Calculated properties

Compound	Symmetry	Case	lab value	Functional	Remark	Result
YGaI2Cl2	P-1	-	-	r2SCAN+rVV10	-	K0 13 GPa
Y6MnSn2	-	(10-10)-oriented film, about 14 Å thick (on the ordered crystal's own axes), with Ge for the outermost Sn	-	HSE12	-	calculated bandgap 0.0 eV
Y2Pt4Ga3Si	P-4m2	Si-site In, 1 in 4	-	HSE06	-	energy of substitution 0.7 eV
FeAlGe	P4/nmm	-	-	PET-OMat-S (machine-learned potential)	-	formation energy -0.2 eV/atom
Ti2Ag	I4/mmm	Rh substituting for Ag, 1 in 9	-	r2SCAN	-	a-axis lattice constant 2.948 Å; c lattice constant 11.68 Å; mean distance between the dopant and its 12 nearest neighbours 2.900 Å; relative variation of the volume per atom -0.960 %
TiNbCo4Al2	P4/mmm	-	-	rSCAN	doubtful: it includes the strain energy of another functional's geometry	alloy formation enthalpy from the Fm-3m parent compounds TiCo2Al and NbCo2Al 5.160 meV per atom
TaNb3W3Mo	R3m	neutral Nb vacancy (next to 3 Mo, 6 Nb, 1 Ta and 4 W), 32-atom cell, from the pure elements	-	r2SCAN	-	defect formation energy 3.9 eV
RuRh4Al5	P4/mmm	-	-	BEEF-vdW	-	DOS within ~0.2 eV of EF 0.230 states/eV per atom
NaCaCoH6	F-43m	-	-	HSE06	-	calculated bandgap 4.5 eV
Ti4NbCo5	P4/mmm	(110) surface plane, 8.2 Å film	-	r2SCAN	doubtful	E_surf 2.3 J/m²
α-SnSe	Pnma	-	SnSe (Fm-3m): volume 27.27 Å³/atom (diffraction)	r2SCAN+rVV10	-	mean atomic volume 27 Å³/atom
Cd3Zn2S4Te	Imm2	neutral Zn vacancy (next to 2 S and 2 Te), 30-atom cell, from the pure elements	-	PET-OMAD-S (machine-learned potential)	-	defect formation energy 2.2 eV